Within r2SCAN+U, manganese(IV) oxide (Pbcn) is found to have a calculated band gap of 1.21 eV. As measured, MnO2 (P42/mnm) has a band gap of 0.26 eV (powder).

Within r2SCAN meta-GGA, chalcopyrite zinc tin nitride (I4̄2d) is found to have a calculated band gap of 0.40 eV.

Sr₂AuBi (Fm3̄m) was studied in HSE06 hybrid DFT, where its calculated band gap equals 0.65 eV.

Nd₃AlSe₆ (Cmc2₁) was studied in HSEsol (remark: 4f levels left out), where its calculated band gap equals 2.35 eV.

Y₂Pt₂O₇ (Imma) was studied in HSE06 hybrid DFT, where its calculated band gap equals 3.06 eV.

Within HSE06 hybrid DFT, NiPtS₂Cl₂ (P3̄m1) is found to have a calculated band gap of 2.56 eV.

Within r2SCAN meta-GGA, BaLaScZrO₆ (Pmc2₁) is found to have a calculated band gap of 4.08 eV.

Within HSE06 hybrid DFT, CaBiMgSbO₆ (P2₁) is found to have a calculated band gap of 4.84 eV.

Within r2SCAN meta-GGA, TaMo₃ (Imma) is found to have a calculated band gap of 0.00 eV.

Within HSE06 hybrid DFT, Li2Sn2Te3 (R-3m) is found to have a calculated band gap of 0.99 eV.

BiTeF (R3̄m) was studied in HSE06 hybrid DFT, where its calculated band gap equals 0.83 eV.

Within r2SCAN meta-GGA, Na₂InIrS₄ (P4₁22) is found to have a calculated band gap of 2.04 eV.

BaLa₂ZnTe₅ (I4/mcm) was studied in HSE06 hybrid DFT, where its calculated band gap equals 0.80 eV.

Within HSE06 hybrid DFT, wurtzite GaAs (P63mc) is found to have a calculated band gap of 1.35 eV. In the lab, GaAs (phase not stated) shows a band gap of 1.42 eV (crystalline material).

Within DFT-LDA, SrGaSn (P6₃mc) is found to have a calculated band gap of 0.00 eV.

Within HSE06 hybrid DFT, CaAl₂TiN₄ (Pc) is found to have a calculated band gap of 3.33 eV.

Within r2SCAN meta-GGA, Sc₃ZnB₅ (Cmcm) is found to have a calculated band gap of 0.00 eV.

Within HSE06 hybrid DFT, Al3NbO6 (P63/mmc) is found to have a calculated band gap of 2.46 eV.

Sn₅S (Pmma) was studied in r2SCAN+rVV10, where its calculated band gap equals 0.00 eV.

SrLaZrTaO₄N₂ (P2₁) was studied in HSE06 hybrid DFT, where its calculated band gap equals 3.15 eV.

Within HSE06 hybrid DFT, BiCuSn₃Se₅ (P3m1) is found to have a calculated band gap of 0.20 eV.

Within HSE06 hybrid DFT, SmHgW₂O₈ (P1̄) (remark: 4f levels left out) is found to have a calculated band gap of 3.75 eV.

WMo2B3 (Cmcm) was studied in r2SCAN+D4, where its calculated band gap equals 0.00 eV.

Within r2SCAN meta-GGA, GeSi (R-3m) is found to have a calculated band gap of 0.64 eV. Measurements on Si0.5Ge0.5 (alloy, amorphous) find an optical gap of 1.45 eV (film, hydrogenated a-Si,Ge:H, about 50 at.% Ge, glow discharge, Tauc plot).

Within HSE06 hybrid DFT, CsCuHg₅As₄Te₄Se₈ (I4̄) is found to have a calculated band gap of 1.77 eV.

Within r2SCAN+rVV10, CaGeSBr (P3̄m1) is found to have a calculated band gap of 0.19 eV.

RbScTi₂O₆ (P2₁/m) was studied in PBE0, where its calculated band gap equals 5.73 eV.

Within HSE06 hybrid DFT, SrPbLa₂Ni₂Ru₂O₁₂ (P1) is found to have a calculated band gap of 1.95 eV.

Au₂SiTe₃ (Cmc2₁) was studied in HSE06 hybrid DFT, where its calculated band gap equals 0.23 eV.

Within HSE06 hybrid DFT, Rb₄Li₆Mg₅H₇F₁₃ (Pmmm) is found to have a calculated band gap of 6.52 eV.

Y₂CTe (Fd3̄m) was studied in HSE06 hybrid DFT, where its calculated band gap equals 0.00 eV.

Within HSE06 hybrid DFT, GeSi₅ (Pbam) is found to have a calculated band gap of 1.26 eV.